DFT results

Formula, Symmetry, Case, Theory, Remark, Result, measured
Al5As2Sb3, I-4m2, -, SevenNet-l3i5 (machine-learned potential), -, bulk modulus K 56 GPa, -
1T-HfSe2, P-3m1, "+3% (0001) biaxial strain, out-of-plane dimension fixed", PBE+D3(BJ), doubtful, hole effective mass m_h* harmonically averaged over directions 0.459 m_e, -
tetragonal Mn6Hg2CN, P4/mmm, -, LDA, -, net magnetization 1.7 Bohr magnetons per atom, -
MgZnO2, C2/c, -, rigid-ion Morse (force field), -, volume 9 Å^3/atom, -
trigonal Si3Ge2Sn, P3m1, "+2.25% strain along [1-100], no Poisson relaxation", GFN1-xTB (tight binding), -, strain energy 3.853 meV atom⁻¹; uniaxial stress σ (positive in tension) 2.288 GPa, -
CuCo2As2O8, P1, -, PBE+U, -, a 5.129 Å; unit cell dimension b 5.431 Å; lattice constant c 6.775 Å, -
trigonal Mg3SSe2, P3m1, -0.5% [11-20] uniaxial strain, PBE, -, low-frequency dielectric constant 7, -
tetragonal Ba2YCu3O8, P4/mmm, ε_biax = -1% in the (001) plane, PBE, -, N(E) within ~0.4 eV of E_F 0.494 states/eV per atom; strain energy 2.457 meV atom⁻¹; average in-plane stress (σ_xx + σ_yy)/2 (tensile > 0) -3.150 GPa, -
trigonal TaWMoP3, P3m1, -, PET-MAD-S 1.6 (machine-learned potential), -, bulk modulus K 203 GPa, -
Bi2RuAlO6, Fm-3m, at 4 GPa, PBEsol, doubtful, net magnetization 0.1 Bohr magnetons per atom, -
trigonal Al5GaAs6, P31m, -, r²SCAN, -, calculated lowest direct band-gap energy E_dir 1.985 eV, -
trigonal ZrTaWN3, P3m1, at 20 GPa, PBEsol, -, volume 10 Å^3/atom, -
orthorhombic ReSnS2Te2, Imm2, ε_biax = +0.5% in the (100) plane, r²SCAN, -, volume 28 Å^3/atom, -
monoclinic Al3B5As8, Cm, ε_biax = +2% in the (010) plane, LDA, -, N(E) within ~0.4 eV of E_F 0.155 states/eV per atom; strain energy 7.131 meV atom⁻¹; average in-plane stress (σ_xx + σ_yy)/2 (tensile > 0) 3.375 GPa, -
PdPtSe2S2, -, "sheet, +2.25% uniaxial strain along a shortest lattice vector", HSE06@PBE, -, calculated bandgap energy 2.0 eV, -
La2GaAlO6, R-3, -, SevenNet-0+D3(BJ) (machine-learned potential), -, bulk modulus K 172 GPa, -
rhombohedral ordered In0.5Ga1.5O3, R3, -, PBEsol, -, E_f -1.8 eV per atom, -
cubic BaFCl, F-43m, -, PET-OMAD-S (machine-learned potential), without LO-TO splitting, highest-frequency Γ mode without LO–TO splitting 198 1/cm, -
Ti, Fm-3m, -, GFN1-xTB (tight binding), -, volume 18 Å^3/atom, Ti (P63/mmc): volume 17.66 Å³/atom (diffraction)
rhombohedral ordered Si0.5Ge0.5, R-3m, ε_biax = +1.5% in the (0001) plane, optB88-vdW, -, strain energy 5.331 meV atom⁻¹; average in-plane stress (σ_xx + σ_yy)/2 (tensile > 0) 2.498 GPa, -
orthorhombic Cs2Pb2Br5I, Cmmm, -, HSE06@PBE, -, calculated bandgap energy 2.0 eV, -
hexagonal W5Mo2N7, P-6m2, -, PET-OMat-S (machine-learned potential), -, polycrystalline shear modulus in the Voigt-Reuss-Hill approximation 133.3 GPa; Hill-averaged Young's modulus 355.4 GPa; elastic constant C11 588.7 GPa; elastic constant C12 211.5 GPa; elastic constant C13 257.7 GPa; elastic constant C33 560.3 GPa, -
TlSbO3, R-3, on the lattice of BiSbO3, MS2, -, hole effective mass m_h* harmonically averaged over directions 0.783 m_e, -
trigonal ordered Ga0.25Al0.75N, P3m1, +1.6% [0001] uniaxial strain, PET-MAD-S 1.6+D3(BJ) (machine-learned potential), -, wavenumber of the lowest-lying optical phonon at the Brillouin zone centre (negative if imaginary) 134.5 1/cm, -
tetragonal LuY2O4Cl, P4/mmm, at 3 GPa, PET-OMAD-S (machine-learned potential), -, volume 15 Å^3/atom, -
orthorhombic Er3Mn4As4, Pmmm, -, PBE, -, a 3.722 Å; unit cell dimension b 4.088 Å; lattice constant c 12.96 Å, -
GaAlAsSb, P3m1, +1.6% uniaxial strain along [0001], PBE, -, volume 27 Å^3/atom, -
ordered MoS0.5Se1.5, -, "2D form, uniaxial strain ε_yy = +1%, y in-plane and ⊥ shortest lattice vector", PBEsol, doubtful, VBM depth below vacuum 5.4 eV, -
α-LiH2N, I-4, at 6 GPa, HSE06@PBE, -, calculated bandgap energy 5.6 eV, -
monoclinic MgCdZn2Se4, Pm, -, PET-OMAD-S+D3(BJ) (machine-learned potential), -, bulk modulus K 58 GPa, -
monoclinic CrPb2O5, C2/m, "+1.6% strain along [100], no Poisson relaxation", PBEsol, without LO-TO splitting, highest-frequency Γ mode without LO–TO splitting 887 1/cm, -
wurtzite AlP, P63mc, -, WC, -, hole effective mass m_h* harmonically averaged over directions 0.427 m_e, -